AlIn5N6 (P31m, no. 157) | PBE | volume: 15 Å³/atom
TiWO5 (Pmn21, no. 31), +1% biaxial strain in the (001) plane, other dimensions held | HSEsol | calculated band gap: 2.6 eV
Mn6ZrO8 (R-3m, no. 166) | r²SCAN | largest spin moment on one atom: 4.490 μB
Zn3SSe2 (I-4m2, no. 119), -2% uniaxial strain along [001] | Stillinger-Weber (force field) (remark: without LO-TO splitting) | top optical phonon: 437 cm-1
HfCoGa (P-62m, no. 189), -1.5% biaxial strain in the (10-10) plane | SevenNet-l3i5 (machine-learned potential) | energy relative to the unstrained cell: 2.396 meV/atom | mean in-plane stress, positive in tension: -1.742 GPa
PtAl3 (P4/mmm, no. 123) | PBE | lowest optical phonon at the zone centre (negative if imaginary): 74.62 cm⁻¹
Ba2BiTaO6 (P4/mmm, no. 123), at 5 GPa | r²SCAN | change in volume: -3.454 %
Sc2HfO5 (Cmc21, no. 36), -3.6% uniaxial strain along [100], other dimensions held | WC (remark: doubtful) | mean electron mass: 1.63 m_e
BaZrS3 (P63/mmc) | PW91 (remark: doubtful: it includes the strain energy of another functional's geometry) | energy of formation: -2.0 eV/atom
La2NiGeO6 (P4/mmm, no. 123) | LDA (remark: doubtful) | largest spin moment on one atom: 0.460 μB
Ru4Pt2NiAl7 (P4mm, no. 99), +1.2% uniaxial strain along [110] | r²SCAN | density of states within about 0.4 eV of the Fermi level: 0.419 states/eV per atom | energy relative to the unstrained cell: 1.802 meV/atom | uniaxial stress, positive in tension: 3.619 GPa
YSc2AlN4 (I4/mmm) | PBEsol | bulk modulus: 201 GPa
Pt5CoSi2Ge (Pm, no. 6), +2% biaxial strain in the (001) plane, other dimensions held | PBEsol | net moment: 0.1 μB/atom
2H-copper gallium oxide | r2SCAN+D3(BJ) | volume: 11 Å³/atom; vs observed: CuGaO2 (R-3m): volume 11.32 Å³/atom (diffraction)
ReMoS3Se (P3m1, no. 156) | r2SCAN+rVV10 (remark: doubtful: it includes the strain energy of another functional's geometry) | energy of formation: -0.6 eV/atom
InScO3 (P3m1, no. 156) | GW (G0W0@PBE) | calculated smallest direct gap: 3.093 eV
TiRu3Al6 (Amm2, no. 38), at 20 GPa | r²SCAN | volume: 13 Å³/atom
boron phosphide (P-6m2, no. 187), +2% biaxial strain in the (0001) plane | LDA | mean electron mass: 0.31 m_e; vs observed: unstrained BP (zincblende, F-43m): electron mass 0.67 m_e (300 K)
Zn8S7Te (P3m1, no. 156), +2.4% uniaxial strain along [11-20] | Stillinger-Weber (force field) | energy relative to the unstrained cell: 4.323 meV/atom | uniaxial stress, positive in tension: 2.764 GPa
W2F5 (C2/c, no. 15), on the lattice of Cr2F5 | PBEsol (remark: doubtful: a missing or small moment may come from starting with too little spin, or none) | density of states within about 0.4 eV of the Fermi level: 1.090 states/eV per atom
Sn4SSeTe2 (Pmm2, no. 25) | PET-MAD-S 1.6 (machine-learned potential) | lowest optical phonon at the zone centre (negative if imaginary): -114.0 cm⁻¹
PbCdSe2 (P4/mmm, no. 123), at 1.5 GPa | r²SCAN | volume: 26 Å³/atom
spinel cadmium indate | MACE-MPA-0 (machine-learned potential) | volume: 14 Å³/atom; vs observed: volume 13.75 Å³/atom (diffraction)
CdZnSeTe (R3m, no. 160) | LDA | calculated smallest direct gap: 0.603 eV